Calculated properties

Crystal & Space group & System & Functional & Average volume per atom [Å³/atom] & experiment \\
\hline
ScGeNO$_{2}$ & Imma, No. 74 & - & MACE-MPA-0+D3(BJ) (machine-learned potential) & 10.0 & - \\
Al$_{2}$CoRu & Fm$\bar{3}$m, No. 225 & - & MS1 & 12.4 & - \\
zinc-blende InP & F-43m & -1% biaxial strain in the (110) plane & GFN1-xTB (tight binding) & 26.4 & unstrained InP (F-43m): volume 25.27 Å³/atom (diffraction) \\
GaZn$_{2}$Ti & P4/mmm, No. 123 & - & HSE12s+SOC & 15.0 & - \\
InNbTi$_{2}$ & Fm$\bar{3}$m, No. 225 & - & r2SCAN+D3(BJ) & 17.6 & - \\
Sr2IrCd & Cm & +2.25% biaxial strain in the (001) plane & optB88-vdW & 34.7 & - \\
InRhZr$_{4}$ & P4/mmm, No. 123 & - & DFT (LDA) & 19.9 & - \\
AgCuFr$_{2}$O$_{4}$ & Amm2, No. 38 & +2% uniaxial strain along [100] & hybrid DFT (HSE06) & 24.8 & - \\
Mg2YFe2 & I4/mmm & - & DFT (LDA) & 17.8 & - \\
fluorite CaF$_{2}$ & - & -0.75% uniaxial strain along [110] & PET-OMat-S (machine-learned potential) & 14.0 & unstrained CaF2 (Fm-3m): volume 13.58 Å³/atom (diffraction) \\
ZnIrCa$_{2}$C & P4/mmm, No. 123 & - & hybrid DFT (HSE06) & 20.1 & - \\
W2IrNi & Pmm2 & - & DFT-PBEsol & 13.9 & - \\
CdCaSe$_{2}$ & R$\bar{3}$m, No. 166 & - & PET-OMat-S+D3(BJ) (machine-learned potential) & 24.1 & - \\
Au$_{9}$Pt$_{2}$Li & P$\bar{3}$m1, No. 164 & - & DFT-PBEsol & 16.3 & - \\
Ni$_{4}$N & Pm$\bar{3}$m, No. 221 & +2.4% biaxial strain in the (001) plane & DFT-PBEsol & 10.2 & - \\
RuCrTa$_{2}$ & P4/mmm, No. 123 & - & optB88-vdW & 15.3 & - \\
Sn$_{3}$CdO$_{4}$ & Amm2, No. 38 & +2% biaxial strain in the (001) plane & HSE06+D3(BJ) & 16.7 & - \\
GaRuLa$_{2}$Sb & P4/mmm, No. 123 & - & DFT-PBEsol & 27.1 & - \\
CsAsH & P-1 & - & r2SCAN+D4 & 28.7 & - \\
Al$_{2}$CuAuO$_{4}$ & P$\bar{6}$m2, No. 187 & at 4 GPa & DFT-PBEsol & 10.3 & - \\
Ba2MgSbO6 & Fm-3m & - & DFT-PBEsol & 13.6 & - \\
Al$_{2}$MgSiO$_{6}$ & R$\bar{3}$, No. 148 & - & DFT (r2SCAN) & 8.9 & - \\
Al$_{2}$NiPt$_{3}$Y$_{2}$ & P3m1, No. 156 & - & PET-OMat-S (machine-learned potential) & 18.4 & - \\
PbSnAu$_{2}$Ag$_{2}$O$_{4}$ & C2, No. 5 & +1% biaxial strain in the (001) plane & PET-MAD-S 1.6 (machine-learned potential) & 17.5 & - \\